Calculated properties

SrHOBr (P3m1)
functional: PBEsol
static dielectric constant: 9

tantalum niobium carbide (TaNb₃C₃) (R3m)
functional: MACE-MPA-0 (machine-learned potential)
remark: without LO-TO splitting
highest zone-center phonon frequency: 622 cm⁻¹

hafnium disulphide (HfS₂) (R3̄m)
functional: rVV10
remark: doubtful
lattice thermal conductivity along the c axis at 300 K: 2.453 W/(m K)

silver copper aluminum telluride (AgCuAl₂Te₄) (I4̄), +3% isotropic strain within the (100) plane
functional: optB88-vdW
volume: 31 Å³ per atom

scandium titanium nitride (ScTi₂N₃) (Immm)
functional: RPA@r²SCAN
formation energy: -1.9 eV per atom

lead zinc sulfide (Pb₂ZnS₃) (Immm)
functional: HSE06
mean electron effective mass: 0.25 electron masses

NiCu4 (I4/m), +2.4% biaxial strain in the (001) plane
functional: HSE06
calculated band gap: 0.0 eV
observed: unstrained Cu0.8Ni0.2 (alloy): band gap = 0 eV (metallic, no gap)

gallium orthoarsenate (GaAsO₄) (F4̄3m)
functional: HSE06+BSE
binding energy of the lowest direct exciton: 1.420 eV
refractive index at 589 nm with excitons: 1.588

strontium iridium zinc carbide (Sr₂IrZnC) (P4/mmm), at the lattice parameters of Sr₂IrAuC
functional: LDA
calculated band gap: 0.0 eV

Ag₂AsO₈PSr₂ (Amm2)
functional: MACE-MPA-0 (machine-learned potential)
volume: 15 Å³ per atom

lithium thallium gallium telluride (Li₂TlGaTe₄) (I4̄)
functional: r²SCAN
density: 5.138 g/cm³
mean distance to the nearest neighbour: 2.695 Å
lattice constant a: 6.441 Å
lattice constant c: 12.44 Å
mean distance from the Tl site to its 4 nearest neighbours: 2.877 Å

intermetallic Cr₂Pt (Fd3̄m)
functional: LDA
formation energy: -0.1 eV per atom

BaITe (Immm)
functional: PET-MAD-S 1.6 (machine-learned potential)
volume: 45 Å³ per atom

intermetallic CoNi₅ (P4/mmm)
functional: BLYP+SOC
net magnetic moment: 0.8 μB per atom

Cu2IrHg (P4/mmm)
functional: PET-OMAD-S (machine-learned potential)
bulk modulus: 180 GPa

vanadium tin selenide (VSn₃Se₈) (P2/m)
functional: rVV10
net magnetic moment: 0.1 μB per atom

magnesium hafnate (MgHfO₃) (R3̄)
functional: PBEsol
remark: doubtful
lattice thermal conductivity along the c axis at 300 K: 8.451 W/(m K)

sodium indium gallium telluride (Na₂InGaTe₄) (I4̄2m)
functional: PET-OMat-S (machine-learned potential)
formation energy: -0.6 eV per atom

Ti4PbGe (P-6m2)
functional: MACE-MPA-0 (machine-learned potential)
volume: 17 Å³ per atom

AsCdP (C2)
functional: optB88-vdW
remark: doubtful: it includes the strain energy of another functional's geometry
formation energy: -0.1 eV per atom

intermetallic CaMgGa₂Al (F222)
functional: TM
volume: 20 Å³ per atom

silver tin antimonide (Ag₄SnSb) (P4/mmm)
functional: HSE06
calculated band gap: 0.0 eV

copper mercury aluminum telluride (CuHg₂AlTe₄) (Cm)
functional: HISS
volume: 31 Å³ per atom

Ge4SSeTe2 (R3m), -1.5% biaxial strain in the (0001) plane
functional: r²SCAN
lowest optical phonon at the zone centre (negative if imaginary): 39.65 cm⁻¹

AsPS₆Ti (R3)
functional: SCAN0
calculated band gap: 3.1 eV

cesium magnesium hydride (Cs₂MgH₄) (I4/mmm), uniaxial strain ∥ [100]: +1.6%
functional: SevenNet-l3i5+D3(BJ) (machine-learned potential)
volume: 19 Å³ per atom
observed: unstrained Cs2MgH4 (Pnma): volume = 23.59 Å³/atom (diffraction)

C₂MgO₆Sr (R3̄), -2% isotropic strain within the (0001) plane
functional: HISS+SOC
calculated band gap: 8.1 eV

titanium nitride (Ti₄N) (Pm3̄m)
functional: r²SCAN
formation energy: -0.8 eV per atom

strontium gold zinc silicide (SrAuZn₂Si) (Fmm2)
functional: PBEsol
lattice constant a: 6.013 Å
lattice constant b: 5.969 Å
lattice constant c: 10.81 Å
density: 7.591 g/cm³
mean distance to the nearest neighbour: 2.641 Å
mean distance from Zn to its 4 nearest neighbours: 2.576 Å

copper(II) oxide (CuO) (F4̄3m)
functional: r²SCAN
lattice constant a: 4.464 Å
density: 5.941 g/cm³
mean distance to the nearest neighbour: 1.933 Å
shortest distance from Cu to its first shell of neighbours: 1.933 Å
longest distance from Cu to its first shell of neighbours: 1.933 Å
observed: CuO (C2/c): density = 6.4 g/cm³ (293 to 298 K)

Cu3Au-type MnNi₃, uniaxial strain ∥ [001]: -1%
functional: PBEsol
volume: 11 Å³ per atom
observed: unstrained MnNi3 (Pm-3m): volume = 11.60 Å³/atom (diffraction)

CaGa₂O₇Sb₂ (R32)
functional: LDA
mean electron effective mass: 0.85 electron masses